Computed values

compound; symmetry; system; method; cell volume per atom [Å3/atom]; expt.
SrHg2In2; No. 139; -; DFT-HSE06; 27; -
Ag8In3Sn; No. 44; -; DFT-r2SCAN; 19; -
GaAl2PAs2; I-4m2; +1% uniaxial strain along [001]; PET-MAD-S 1.6 (machine-learned potential); 22; -
RbPBr6; C2/m; +3% biaxial strain in the (001) plane; DFT (LDA); 31; -
CaZnSi3; I4mm; -; DFT-HSE06; 19; -
C1b MnRhSb; -; -; DFT-r2SCAN; 19; volume = 19.34 Å³/atom (diffraction)
Mo6Sn2O; No. 225; -; DFT-PBEsol; 15; -
hexagonal potassium antimonide; -; -; DFT-PBEsol; 42; volume = 42.02 Å³/atom (diffraction)